DFT results

[LDA] MgSn3O4 (Pmm2), sheet, 1 layer: calculated energy gap = 2.57 eV
[SevenNet-0 (machine-learned potential)] β-tin elemental silicon (I41/amd, #141): V/N = 15.3 Å³/atom [expt.: Si (Fd-3m): volume 20.02 Å³/atom (298 K, diffraction)]
[PBE+D3(BJ)] Hf2P3I3 (Pm), sheet, 1 layer: thickness between the outermost atoms = 6.552 Å
[PBE] AgCuAu2Sn2 (Immm, #71): unit-cell parameter a = 4.028 Å, lattice constant b = 4.277 Å, lattice parameter c = 13.85 Å, crystal density = 11.18 g/cc, mean nearest-neighbor separation = 2.777 Å, shortest interatomic contact = 2.747 Å
[revPBE] Ba4Sr, (100) film, about 11 Å thick ({210} on the underlying cubic axes), with Cs for the outermost Ba: calculated energy gap = 0.00 eV
[PBE] YSi2TaO8 (I-4m2, #119), neutral H at an interstitial site, pure-element reservoirs, 36-atom supercell: energy of formation = 1.66 eV
[PBEsol] chalcopyrite zinc tin antimonide (110) surface, 4.4 Å thick film: electron affinity χ = 4.33 eV
[r2SCAN] TiN (I4/mmm), neutral Ti vacancy, under +3% of biaxial strain in the (001) plane, 32-atom cell, Ti-rich (remark: doubtful: it includes the strain energy of another functional's geometry): energy of formation = 3.56 eV
[LDA] ordered Si0.5Ge0.5 (C2/c, #15): calculated largest eigenvalue gap in the neighborhood of the Fermi level = 0.433 eV, calculated energy of the lowest unoccupied state relative to the highest occupied state = 0.433 eV [expt.: Si0.5Ge0.5 (alloy, amorphous): optical gap 1.45 eV (film, hydrogenated a-Si,Ge:H, about 50 at.% Ge, glow discharge, Tauc plot)]
[PBEsol] R-diniobium pentoxide (100) surface, 12.9 Å thick film (remark: doubtful: it includes the strain energy of another functional's geometry): surface energy σ = 0.80 J/m^2
[r2SCAN] alpha-Fe2O3 (R-3c), P substituting for O, 16.7% P: unit-cell parameter a = 5.062 Å, lattice parameter c = 14.15 Å, average distance from the dopant site to its 4 nearest neighbors = 2.192 Å, relative change in mean atomic volume = -1.020 %
[HSE06] ordered InTe0.5Se0.125S0.375, freestanding sheet (remark: doubtful): valence band maximum below the vacuum level = 5.54 eV
[r2SCAN] ordered PbS0.5Se0.5 (P3m1, #156): average electron effective mass = 0.31 mₑ
[PET-OMat-S (machine-learned potential)] ordered Cd0.4Zn0.6Se0.2Te0.8 (Cm, #8), neutral Zn on the Cd site (next to 3 Se and 1 Te), pure-element reservoirs, 30-atom supercell: energy of formation = 0.03 eV
[PBEsol] Y3Si2I (P-3m1), neutral Si interstitial, 24-atom cell, from the pure elements: energy of formation = 0.10 eV
[PBE] Cu5AuSn2 (Amm2): E_f = 0.01 eV/atom
[revPBE] trigonal Se (P3221): calculated largest eigenvalue gap in the neighborhood of the Fermi level = 0.428 eV, calculated energy of the lowest unoccupied state relative to the highest occupied state = 0.428 eV [expt.: band gap 1.79 eV (hexagonal (grey, metallic), 300 K)]
[rev-vdW-DF2] PtSSe (P3m1, #156), neutral S vacancy (site 4 of 4), pure-element reservoirs, 36-atom supercell (remark: doubtful: it includes the strain energy of another functional's geometry): energy of formation = 2.04 eV
[SevenNet-l3i5 (machine-learned potential)] K2HfF6 (C2/c): E_f = -3.50 eV/atom
[PBE] TiRuSi, (001) slab, about 7 Å thick, orientation given in the ordered crystal's axes, with platinum in place of the outermost silicon: mean nearest-neighbor separation = 2.469 Å, thickness between the outermost atoms = 6.211 Å, distance from a substituent to the closest unsubstituted atom of the slab = 2.569 Å
[MACE-MPA-0 (machine-learned potential)] wurtzite boron monophosphide, neutral P vacancy, 36-atom host supercell, P-rich regime: energy of formation = 3.63 eV
[r2SCAN] PdAsSe (110) surface (P213, #198), 4.3 Å thick film: electron affinity χ = 4.89 eV
[r2SCAN] CoPd2Ni3 (010) surface (Amm2, #38), 7.5 Å thick film: work function Φ = 4.76 eV
[HSE06] CdCl2-type cobaltous chloride: largest local spin magnetic moment μ_spin = 2.689 μ_B [expt.: ordered moment 3.1 μB (rhombohedral, for Co, neutron diffraction)]